With rigid-ion Morse (force field), we obtain for MgO3Si ilmenite a mean atomic volume of 9.3 A^3/atom. In experiments on it, the volume is 8.75 Å³/atom (diffraction). With GGA-PBE, we obtain for a (110) slab of NiS in Fm-3m, cubic (slab thickness = 9.9 Å) a N(E_F) of 0.681 states/eV per atom. Calculations on a (11-20) slab of BiIn5Sb4 in R3m, rhombohedral (slab thickness = 9.3 Å) with GGA-PBEsol yield a mean nearest-neighbour (NN) spacing of 2.826 Å, a film thickness measured between the outermost atomic centers of 7.934 Å and a separation of the closest pair of atoms of 2.803 Å. Calculations on HfTi4Se10 in P-3m1 with SCAN yield an average DOS within approximately ±0.4 eV of the Fermi level of 0.227 states/eV per atom. Calculations on wurtzite CdS with HSE06@PBE yield a theoretical band gap E_g of 1.97 eV. As measured, it has a band gap of 2.4 eV (295 K). Calculations on a (0001) slab of β-MoSi2 (slab thickness = 8.8 Å) with GGA-PBEsol yield a workfunction of 4.30 eV. In experiments on MoSi2 (I4/mmm), the work function is 4.73 eV. Calculations on a (10-10)-cut slab of GaN (thickness t ≈ 11 Å) with GGA-PBEsol yield an ionization energy of 5.75 eV. Calculations on a (11-20) slab of AlInSb2 in R3m, rhombohedral (slab thickness = 6.8 Å) with PET-OMAD-S (machine-learned potential) yield a surface energy of 0.51 J/m2. Calculations on Ba2I2O in Ibam, orthorhombic with GGA-PBE yield a lattice parameter a of 7.804 Å, a lattice constant b of 14.03 Å and a unit-cell edge length c of 6.910 Å. Experiment gives it a = 7.492, b = 13.909, c = 6.747 Å (re-indexed published powder X-ray pattern, on the paper's own axes). With GGA-PBE, we obtain for Mg4TeSe3 in P-43m a mean atomic volume of 28.7 A^3/atom. Calculations on a neutral Ta vacancy (Vac_Ta) in NTaV in P4/nmm, tetragonal (24-atom supercell, elemental reference states) with r2SCAN meta-GGA yield an E_f of 2.87 eV. Calculations on HfSiTe4 in Cmc21, orthorhombic with PBE+D3(BJ) yield a theoretical band gap E_g of 0.21 eV. With DFT-LDA, we obtain for Ag3Co10Pd in Pm, monoclinic (remark: doubtful: it includes the strain energy of another functional's geometry) an enthalpy of mixing ΔH_mix from the R-3m end members Co5Pd2 and Co5Ag2 of 2.514 meV atom⁻¹. With GGA-PBE, we obtain for a (11-20) slab of FeNi in P-6m2, hexagonal (slab thickness = 8.8 Å) a surface energy of 2.17 J/m2. Calculations on Ti on a lattice site (Ti_Sc) in alpha-Sc (1 in every 36 substituted) with GGA-PBEsol yield an average DOS within approximately ±0.4 eV of the Fermi level of 1.678 states/eV per atom. Calculations on CaO6Ru2Sr in I-42m, tetragonal with r2SCAN meta-GGA (remark: doubtful: it includes the strain energy of another functional's geometry) yield a formation energy per atom of -2.03 eV per atom. Calculations on rutile GeO2 in P42/mnm, tetragonal with HSE06@PBE yield a theoretical max. energy gap near E_F of 2.971 eV and a theoretical highest occupied to lowest unoccupied eigenvalue gap of 2.971 eV. Experimentally, it has a band gap of 4.68 eV (rutile). Calculations on a (11-20)-cut slab of Hg2S5Zn3 (thickness t ≈ 8 Å (ordered-cell indices), Te substitution at the outermost S sites) with r²SCAN+rVV10 yield a conduction band minimum below the vacuum level of 3.90 eV. With DFT-LDA, we obtain for a neutral Ti-on-Li antisite in LiTi3S6 in P-3m1 (40-atom cell) an average DOS within approximately ±0.4 eV of the Fermi level of 0.476 states/eV per atom. Calculations on Al replacing Si (Al_Si) in SiZr2 in I4/mcm, tetragonal (1 in every 8 substituted) with GGA-PBE (remark: doubtful: it includes the strain energy of another functional's geometry) yield an energy of substitution of 1.34 eV. Calculations on a neutral S vacancy (V_S) (site 2 of 4) in S5Se3Sn4 in Cm, monoclinic (24-atom supercell, elemental reference states) with PET-OMat-S (machine-learned potential) yield an E_f of 1.34 eV. With GGA-PBEsol, we obtain for CoNiRu in P3m1, trigonal a minimum optical phonon frequency ω_min at the Γ point (imaginary modes negative) of 123.8 cm^-1. Calculations on HfPRu in P31m, trigonal with AM05 yield an average DOS within approximately ±0.4 eV of the Fermi level of 0.498 states/eV per atom. Calculations on HfTi5N6 in C2/m with MACE-MPA-0 (machine-learned potential) yield a minimum optical phonon frequency ω_min at the Γ point (imaginary modes negative) of 126.2 cm^-1.